Crystal & Space group & Case & observed & Method & Computed band gap [eV] \\
\hline
CrSBr (chromium sulfur bromide) & Pmmn & spins alternating (010) planes & CrSBr (Pmmn): optical gap 1.34 eV (295 K, exciton resonance from polarised reflectance) & LDA & 0.4 \\